Calculated properties

crystal  space group  system  theory  remark  static relative permittivity  measured
Ca3SnF2  Cmcm  -  r²SCAN+D3(BJ)  doubtful  21  -
Zn7Se4S2Te  Cm  -  GGA-PBEsol  doubtful  10  -
SrHfO3  R3c  on the lattice of SrTiO3  r²SCAN  -  34  unstrained SrHfO3 (orthorhombic perovskite, Pnma): static permittivity = 26.2 (300 K, parallel-plate capacitance)
RbK2TeH  P4/mmm  -  GGA-PBEsol  -  12  -
K2CaI3Br  Cm  -  r²SCAN  -  8  -
Zr2Pt2GeSn  R3m  -  r²SCAN  -  20  -
double perovskite Ca3WO6  -  +1.5% shear strain between [100] and [010]  GGA-PBEsol  -  27  unstrained Ca3WO6 (P21/c): static permittivity = 15.3 (polycrystal, microwave dielectric measurement)
ZnTlF3  Pm-3m  -  GGA-PBEsol  -  22  -
Bi2Se3  P2_1/m  -4.5% biaxial strain in the (100) plane  GGA-PBEsol  doubtful  44  unstrained Bi2Se3 (R-3m): static permittivity = 113 (in the basal plane)
scheelite-type HfSiO4  I41/a  -  r²SCAN+D3(BJ)  -  14  HfSiO4 (amorphous): static permittivity = 15
Y2HfZrN2O4  C2  on the lattice of La2HfZrN2O4  r²SCAN  -  61  -
Zn2GeSiN4  I-42m  -  GGA-PBEsol  -  10  -
BaCa2P2  P-3m1  +1.5% uniaxial strain along [11-20]  r²SCAN  -  14  -
PbTi2O5  Pmmn  at 1.5 GPa  r²SCAN  -  29  -
Pb2SbAsO4I2  Amm2  -  r²SCAN  doubtful: two programs disagree under PBEsol  38  -
SnS2  Pna2_1  -  GGA-PBEsol  -  10  SnS2 (P-3m1): static permittivity = 6.2 (along c)
KVOBr3Cl  P1  +1.5% biaxial strain in the (001) plane  r²SCAN  doubtful  7  -
Ag2B2S3Se  C2  -  GGA-PBEsol  -  11  -
LaVO4  P4/nbm  at 3 GPa  GGA-PBEsol  -  16  -
ScCuS2  P-42_1m  -  GAM  doubtful  34  -
RaS2  C2/c  -  GGA-PBEsol  -  10  -
Cs5HBr4  C2/m  -  GGA-PBEsol  -  7  -
ceria (CeO2)  -  +3% shear strain between [001] and [110]  GGA-PBEsol  -  28  unstrained CeO2 (Fm-3m): static permittivity = 26 (bulk)
K2HgSiSSe3  Cm  -  GGA-PBEsol  doubtful  12  -